Computed values

With HSE06@PBE, we obtain for a two-dimensional crystal of MoSSe (+2% in-plane biaxial strain) a calculated Eg (direct) of 2.051 eV.
Calculations on ZrHfSe4 [P-4m2] with PBE0@PBE yield a calculated Eg (direct) of 1.910 eV.
With HSE06@PBE, we obtain for a two-dimensional crystal of ordered Cd₀.₅Zn₀.₅F₂ a calculated Eg (direct) of 6.376 eV.
Calculations on Al3Sb2Bi [I-4m2] with HSE06@PBE yield a calculated Eg (direct) of 1.221 eV.
Calculations on TaSbO5 [Cmcm] with vdW-DF-cx yield a calculated Eg (direct) of 0.987 eV.
With GGA-PBEsol, we obtain for GaAlO₃ [R32] (+4.5% shear deformation between [112̄0] and [11̄00]) a calculated Eg (direct) of 3.912 eV. Measurements on GaAlO3 (alloy, R-3c) find a band gap of 6.45 eV (film, XPS energy-loss onset).
With HSEsol, we obtain for orthorhombic NaOH (ε_[100] = -1.5%, uniaxial) a calculated Eg (direct) of 4.449 eV.
With GW (G₀W₀@PBE), we obtain for 4H-ZnS [P63mc] (+1.6% biaxial strain in the (0001) plane) a calculated Eg (direct) of 2.925 eV. Experimentally, unstrained ZnS (4H, P63mc) has a band gap of 3.85 eV.
With r2SCAN+rVV10, we obtain for InScSe3 [P63/mmc] a calculated Eg (direct) of 0.567 eV.
With r2SCAN0, we obtain for MgSnO₂ [P2₁/m] (ε_[010] = +0.5%, uniaxial) a calculated Eg (direct) of 4.077 eV.
With HSE06@PBE, we obtain for K₂BiNbO₆ [Fm3̄m] a calculated Eg (direct) of 1.833 eV.
With HSE06@PBE, we obtain for calcite-type LuBO₃ a calculated Eg (direct) of 7.409 eV.